## MnRhB2P2 (Pm, No. 6)
PBEsol results
V/N: 11 Å³ per atom

## PbCuTiO4 (I4mm, No. 107)
PBE results
V/N: 13 Å³ per atom

## Nb2CIn MAX phase (P63/mmc, No. 194)
PBEsol results
V/N: 15 Å³ per atom

## δ′-NbN (P63/mmc)
PBEsol results
V/N: 11 Å³ per atom
observed: volume 10.55 Å³/atom (diffraction)

## MnCuHg2 (P4/mmm, No. 123)
PBE results
V/N: 18 Å³ per atom

## TaMo7 (C2/m, No. 12), external pressure of 8 GPa
PET-OMAD-S (machine-learned potential) results
V/N: 15 Å³ per atom

## orthorhombic BaTiO3, (100)-plane biaxial strain: +1%
PET-OMAD-S (machine-learned potential) results
V/N: 13 Å³ per atom
observed: unstrained BaTiO3 (Amm2): volume 12.87 Å³/atom (diffraction)

## HfZr3O8 (P-4m2, No. 115), under uniaxial strain of +2.4% in the [110] direction
PET-OMat-S (machine-learned potential) results
V/N: 12 Å³ per atom

## Sr2HgB2O6 (R-3m), -1% biaxial strain in the (0001) plane
PET-OMAD-S+D3(BJ) (machine-learned potential) results
V/N: 12 Å³ per atom

## LiNbSe3 (R-3c, No. 167), external pressure of 4 GPa
vdW-DF-cx results
V/N: 21 Å³ per atom

## FeBNP (P-6m2, No. 187)
LDA results
remark: not the ground state
V/N: 11 Å³ per atom

## WReO6 (P4/mmm, No. 123)
PET-OMat-S (machine-learned potential) results
V/N: 14 Å³ per atom

## GeSi2O6 (C2, No. 5), (001)-plane biaxial strain: +2%
rigid-ion Morse (force field) results
V/N: 14 Å³ per atom

## rutile IrO2
PBEsol results
V/N: 11 Å³ per atom
observed: volume 10.68 Å³/atom (diffraction)

## Cr6Cu2CN (Fm-3m), +3.6% biaxial strain in the (111) plane
CHGNet 0.3.0 (machine-learned potential) results
V/N: 11 Å³ per atom

## PtAu2NiSi4 (Pm)
PBE results
V/N: 17 Å³ per atom

## Mg6CdZnO8 (C2/m)
vdW-DF results
V/N: 11 Å³ per atom

## Mn3Fe5 (Im-3m, No. 229)
PBE results
V/N: 11 Å³ per atom

## Zr2HfC3 (P-3m1, No. 164)
PBE results
V/N: 13 Å³ per atom

## K2PbGeO4 (C2, No. 5)
SevenNet-0+D3(BJ) (machine-learned potential) results
V/N: 18 Å³ per atom

## Ba2SnTiO6 (P4/mmm), -1% biaxial strain in the (110) plane
PET-OMat-S (machine-learned potential) results
V/N: 14 Å³ per atom

## LaIn6 (P4/nbm), -1.5% uniaxial strain along [100]
PBEsol results
V/N: 26 Å³ per atom

## alpha-CaH2
r²SCAN results
V/N: 12 Å³ per atom
observed: volume 11.98 Å³/atom (diffraction)

## Mn2AgZn (P4/mmm, No. 123)
PET-OMat-S (machine-learned potential) results
remark: not the ground state
V/N: 15 Å³ per atom